Calculated properties

[r2SCAN] cubic W (space group Im3̄m, cubic), -2% (111) biaxial strain: phonon-limited basal-plane resistivity at 300 K = 4.595 uOhm cm, phonon contribution to the c-axis resistivity at 300 K = 4.848 uOhm cm, electron-phonon coupling parameter = 0.256, electron mean free path at 300 K = 20.17 nm; vs experimental value: unstrained W (Im-3m): electron–phonon coupling constant = 0.28 (bulk value); unstrained W (bcc, Im-3m): resistivity = 5.65 μΩ cm (300 K), resistivity = 5.6 μΩ cm (298 K)
[r2SCAN] AgAl3 (space group I4/mmm): phonon-limited basal-plane resistivity at 300 K = 5.714 uOhm cm, phonon contribution to the c-axis resistivity at 300 K = 6.377 uOhm cm, electron-phonon coupling parameter = 0.519, electron mean free path at 300 K = 11.96 nm
[PBEsol] hexagonal NbVC₂ (space group P6̄m2, hexagonal): phonon-limited basal-plane resistivity at 300 K = 38.08 uOhm cm, phonon contribution to the c-axis resistivity at 300 K = 13.57 uOhm cm, electron-phonon coupling parameter = 1.047, electron mean free path at 300 K = 4.234 nm
[PBEsol] trigonal PtAg₂ (space group P3̄m1, trigonal), at the lattice parameters of PtCu₂: phonon-limited basal-plane resistivity at 300 K = 1.385 uOhm cm, phonon contribution to the c-axis resistivity at 300 K = 1.278 uOhm cm, electron-phonon coupling parameter = 0.098, electron mean free path at 300 K = 70.64 nm
[r2SCAN] epsilon-TiH₂ (space group I4/mmm, tetragonal): phonon-limited basal-plane resistivity at 300 K = 22.85 uOhm cm, phonon contribution to the c-axis resistivity at 300 K = 21.02 uOhm cm, electron-phonon coupling parameter = 0.241, electron mean free path at 300 K = 7.909 nm; vs experimental value: TiH2 (Fm-3m): resistivity = 71 μΩ cm (polycrystal, 298 K, AC impedance at 10 Hz)
[PBEsol] epsilon-HfH₂, -0.8% (001) biaxial strain: phonon-limited basal-plane resistivity at 300 K = 13.36 uOhm cm, phonon contribution to the c-axis resistivity at 300 K = 13.02 uOhm cm, electron-phonon coupling parameter = 0.219, electron mean free path at 300 K = 14.96 nm
[PBEsol] trigonal Ti₄Al₂CN (space group P3̄m1, trigonal): phonon-limited basal-plane resistivity at 300 K = 25.04 uOhm cm, phonon contribution to the c-axis resistivity at 300 K = 49.22 uOhm cm, electron-phonon coupling parameter = 0.412, electron mean free path at 300 K = 7.625 nm; vs experimental value: Ti2AlC0.5N0.5 (alloy, 211 MAX phase, P63/mmc): resistivity = 36 μΩ cm (300 K); Ti2AlC0.5N0.5 (alloy, MAX phase, P63/mmc): resistivity = 36 μΩ cm (300 K, residual resistivity ratio 2.86)
[r2SCAN] hcp Ag (space group P63/mmc), started as hcp: phonon-limited basal-plane resistivity at 300 K = 1.896 uOhm cm, phonon contribution to the c-axis resistivity at 300 K = 1.942 uOhm cm, electron-phonon coupling parameter = 0.148, electron mean free path at 300 K = 45.98 nm; vs experimental value: Ag (Fm-3m): resistivity = 1.6 μΩ cm (300 K), electron–phonon coupling constant = 0.11 (tunnelling); Ag (fcc, Fm-3m): resistivity = 1.61 μΩ cm (298 K)
[PBEsol] HfZrC2 (space group P4/mmm), 1 + 1 superlattice: phonon-limited basal-plane resistivity at 300 K = 15.77 uOhm cm, phonon contribution to the c-axis resistivity at 300 K = 15.65 uOhm cm, electron-phonon coupling parameter = 0.175, electron mean free path at 300 K = 22.45 nm
[PBEsol] β-Sn, +2% (001) biaxial strain: phonon-limited basal-plane resistivity at 300 K = 9.604 uOhm cm, phonon contribution to the c-axis resistivity at 300 K = 13.44 uOhm cm, electron-phonon coupling parameter = 0.812, electron mean free path at 300 K = 8.286 nm; vs experimental value: unstrained Sn (I41/amd): electron–phonon coupling constant = 0.6 (by McMillan's formula); unstrained Sn (tetragonal, I41/amd): resistivity = 9.9 μΩ cm (single crystal, in the basal plane, 293 K), resistivity = 13.3 μΩ cm (along c, 298 K)
[PBEsol] trigonal Ni₂Ga₃ (space group P3̄m1, trigonal): phonon-limited basal-plane resistivity at 300 K = 6.363 uOhm cm, phonon contribution to the c-axis resistivity at 300 K = 9.230 uOhm cm, electron-phonon coupling parameter = 0.177, electron mean free path at 300 K = 19.47 nm
[r2SCAN] trigonal Nb₂C (space group P3̄m1, trigonal): phonon-limited basal-plane resistivity at 300 K = 24.59 uOhm cm, phonon contribution to the c-axis resistivity at 300 K = 20.47 uOhm cm, electron-phonon coupling parameter = 0.207, electron mean free path at 300 K = 12.98 nm; vs experimental value: Nb2C (hcp, P63/mmc): resistivity = 65 μΩ cm (298 K)
[PBEsol] Nb2ZrC3 (space group P-3m1): phonon-limited basal-plane resistivity at 300 K = 22.62 uOhm cm, phonon contribution to the c-axis resistivity at 300 K = 21.86 uOhm cm, electron-phonon coupling parameter = 0.627, electron mean free path at 300 K = 5.124 nm
[r2SCAN] trigonal HfMoN (space group P3m1, trigonal), at the lattice parameters of HfMoC: phonon-limited basal-plane resistivity at 300 K = 31.71 uOhm cm, phonon contribution to the c-axis resistivity at 300 K = 25.04 uOhm cm, electron-phonon coupling parameter = 0.545, electron mean free path at 300 K = 4.848 nm
[PBEsol] B1 TiC, -1.6% (001) biaxial strain: phonon-limited basal-plane resistivity at 300 K = 10.68 uOhm cm, phonon contribution to the c-axis resistivity at 300 K = 12.09 uOhm cm, electron-phonon coupling parameter = 0.191, electron mean free path at 300 K = 24.45 nm; vs experimental value: unstrained TiC (Fm-3m): resistivity = 68 μΩ cm (295 K, handbook value); unstrained TiC (cubic, Fm-3m): resistivity = 52.5 μΩ cm
[PBEsol] Zr2TiC3 (space group P-3m1): phonon-limited basal-plane resistivity at 300 K = 17.42 uOhm cm, phonon contribution to the c-axis resistivity at 300 K = 15.29 uOhm cm, electron-phonon coupling parameter = 0.191, electron mean free path at 300 K = 19.41 nm
[PBEsol] trigonal HfNbC₂ (space group P3̄m1, trigonal), at the lattice parameters of TaNbC₂: phonon-limited basal-plane resistivity at 300 K = 43.88 uOhm cm, phonon contribution to the c-axis resistivity at 300 K = 46.80 uOhm cm, electron-phonon coupling parameter = 0.977, electron mean free path at 300 K = 3.226 nm
[r2SCAN] ZrTaC2 (space group P4/mmm): phonon-limited basal-plane resistivity at 300 K = 22.55 uOhm cm, phonon contribution to the c-axis resistivity at 300 K = 17.08 uOhm cm, electron-phonon coupling parameter = 0.700, electron mean free path at 300 K = 5.423 nm
[PBEsol] Ti2CGe MAX phase (space group P63/mmc), +2% biaxial strain in the (0001) plane: phonon-limited basal-plane resistivity at 300 K = 16.12 uOhm cm, phonon contribution to the c-axis resistivity at 300 K = 23.09 uOhm cm, electron-phonon coupling parameter = 0.344, electron mean free path at 300 K = 7.789 nm; vs experimental value: unstrained Ti2CGe (211 MAX phase, P63/mmc): resistivity = 30 μΩ cm (300 K)
[r2SCAN] trigonal HfNbN (space group P3m1, trigonal): phonon-limited basal-plane resistivity at 300 K = 39.93 uOhm cm, phonon contribution to the c-axis resistivity at 300 K = 25.38 uOhm cm, electron-phonon coupling parameter = 0.241, electron mean free path at 300 K = 10.03 nm
[PBEsol] alpha-Zr (space group P63/mmc): phonon-limited basal-plane resistivity at 300 K = 54.01 uOhm cm, phonon contribution to the c-axis resistivity at 300 K = 44.99 uOhm cm, electron-phonon coupling parameter = 0.748, electron mean free path at 300 K = 3.097 nm; vs experimental value: resistivity = 41.7 μΩ cm (hexagonal), resistivity = 41 μΩ cm (α, 293 K), electron–phonon coupling constant = 0.41 (empirical value)
[r2SCAN] AlB2-type TiB₂ (space group P6/mmm, hexagonal), -1.5% (0001) biaxial strain: phonon-limited basal-plane resistivity at 300 K = 5.260 uOhm cm, phonon contribution to the c-axis resistivity at 300 K = 6.566 uOhm cm, electron-phonon coupling parameter = 0.107, electron mean free path at 300 K = 42.92 nm; vs experimental value: unstrained TiB2 (P6/mmm): resistivity = 9 μΩ cm (298 K), resistivity = 6.5 μΩ cm (single crystal, along c, 293 K)
[PBEsol] Ti2CuGa (space group P4/mmm), on the lattice of Ti2CuAl: phonon-limited basal-plane resistivity at 300 K = 25.66 uOhm cm, phonon contribution to the c-axis resistivity at 300 K = 40.69 uOhm cm, electron-phonon coupling parameter = 0.425, electron mean free path at 300 K = 4.443 nm
[PBEsol] tetragonal WMoGe₄ (space group P4/mmm, tetragonal) (remark: doubtful): phonon-limited basal-plane resistivity at 300 K = 46.00 uOhm cm, phonon contribution to the c-axis resistivity at 300 K = 26.00 uOhm cm, electron-phonon coupling parameter = 0.367, electron mean free path at 300 K = 9.393 nm